compound	symmetry	system	theory	remark	result	observed
La3LuO6	No. 148	-	HSE06	-	theoretical widest gap near the Fermi level 5.333 eV; theoretical gap between filled and empty levels 5.333 eV	-
Pb6S5Se	Pmmm	P substituting for S (site 3 of 3), 1 in 10	HSE06	-	theoretical widest gap near the Fermi level 0.480 eV; theoretical gap between filled and empty levels 0.000 eV	-
RbSO2H	C2/m	neutral O vacancy (site 2 of 3), 40-atom cell	r²SCAN	-	theoretical widest gap near the Fermi level 3.715 eV; theoretical gap between filled and empty levels 3.715 eV	-
TlSnCl3	No. 148	neutral missing Sn atom (v_Sn), 30-atom supercell	r²SCAN	-	theoretical widest gap near the Fermi level 2.219 eV; theoretical gap between filled and empty levels 2.219 eV	-
CsKPdH4	I-4m2	neutral H vacancy, 56-atom cell	PBEsol0	doubtful	theoretical widest gap near the Fermi level 2.221 eV	-
Ta2VO6	No. 136	substitutional Te impurity at the Ta site (Te_Ta), doped with 25% tellurium	HSE06	not the ground state; doubtful	theoretical widest gap near the Fermi level 1.250 eV	-
LuCuO2	R-3m	Hf substituting for Lu, 1 in 7	r²SCAN	-	theoretical widest gap near the Fermi level 2.560 eV; theoretical gap between filled and empty levels 0.000 eV	-
Cd6SSe2Te3	No. 25	neutral native Te interstitial (Te_i), 24-atom supercell	evGW@r²SCAN	-	theoretical widest gap near the Fermi level 1.286 eV; theoretical gap between filled and empty levels 1.286 eV	-
Sc3AlN4	Pmmm	Ti substituting for Sc (site 2 of 2), 1 in 12	HSE06	-	theoretical widest gap near the Fermi level 1.068 eV; theoretical gap between filled and empty levels 0.000 eV	-
Zr3S5Se	No. 1	substitutional Br impurity at the Se site (Br_Se), 1 out of 4	LDA	-	theoretical widest gap near the Fermi level 0.784 eV; theoretical gap between filled and empty levels 0.000 eV	-
CsCdZn3As3	Pmm2	-	r²SCAN	-	theoretical widest gap near the Fermi level 0.258 eV; theoretical gap between filled and empty levels 0.258 eV	-
Na2SiTeO6	No. 146	substitutional vanadium impurity at the Te site, 1 out of 4	DD-r²SCANH	-	theoretical widest gap near the Fermi level 3.093 eV; theoretical gap between filled and empty levels 2.536 eV; net spin moment of the cell 1 μB; largest spin moment on one atom 0.333 μB	-
Ba3V2O8	R-3m	Te substituting for V, 12.5% Te	HSE06	doubtful: the cells may differ in a second way, such as a distortion that only some of them made, so their differences needn't come from the stated change	theoretical widest gap near the Fermi level 2.472 eV; theoretical gap between filled and empty levels 2.027 eV	undoped Ba3V2O8 (R-3m): optical gap = 3.57 eV (powder, diffuse reflectance edge)
ScInAl6N8	C2/m	-	LDA	-	theoretical widest gap near the Fermi level 1.843 eV; theoretical gap between filled and empty levels 1.843 eV	-
YSc4AlN6	No. 6	substitutional Pb impurity at the Sc site (Pb_Sc) (site 4 of 4), 1 out of 16	HLE16	-	theoretical widest gap near the Fermi level 0.909 eV; theoretical gap between filled and empty levels 0.000 eV	-
GaAl3PAs3	P3m1	neutral Al vacancy (next to 4 As), 32-atom cell	PBEsol	doubtful: the moment doesn't fit the electron count, so bands are partly filled on this k-mesh	theoretical widest gap near the Fermi level 0.816 eV; theoretical gap between filled and empty levels 0.000 eV	-
Sn5Ge3Si6	P1	-	r²SCANh	-	theoretical widest gap near the Fermi level 0.658 eV; theoretical gap between filled and empty levels 0.658 eV	-
2H delafossite YCuO2	-	substitutional Bi impurity at the Cu site (Bi_Cu), 1 out of 8	HSE06	doubtful: the run may have ended in a false, metastable or unconverged electronic or spin state	theoretical widest gap near the Fermi level 1.573 eV; theoretical gap between filled and empty levels 0.000 eV; net spin moment of the cell 0.500 μB; largest spin moment on one atom 0.161 μB	undoped YCuO2 (phase not stated): optical gap = 3.5 eV
HfTiS4	-	sheet	r²SCAN+D3(BJ)-ATM	-	theoretical widest gap near the Fermi level 0.720 eV; theoretical gap between filled and empty levels 0.720 eV	-
ilmenite-type ZnSnO3	No. 148	-	HSE06	-	theoretical widest gap near the Fermi level 3.425 eV; theoretical gap between filled and empty levels 3.425 eV	band gap = 3.7 eV (powder, optical absorption)
Mg2SnSiN4	I-42m	P substituting for N, 5% P	HSE06	-	theoretical widest gap near the Fermi level 2.091 eV; theoretical gap between filled and empty levels 2.091 eV	-
BaMg2As2O8	R-3	Sn substituting for As, 1 in 8	HISS	-	theoretical widest gap near the Fermi level 5.481 eV; theoretical gap between filled and empty levels 0.000 eV; net spin moment of the cell 1 μB; largest spin moment on one atom 0.807 μB	-
Cu2InGaO4	No. 44	-	PBEsol0	-	theoretical widest gap near the Fermi level 2.727 eV; theoretical gap between filled and empty levels 2.727 eV	-
Li2BaSiSSe3	No. 8	substitutional Cl impurity at the S site (Cl_S), 1 out of 8	r²SCAN+D3(BJ)	doubtful	theoretical widest gap near the Fermi level 1.348 eV	-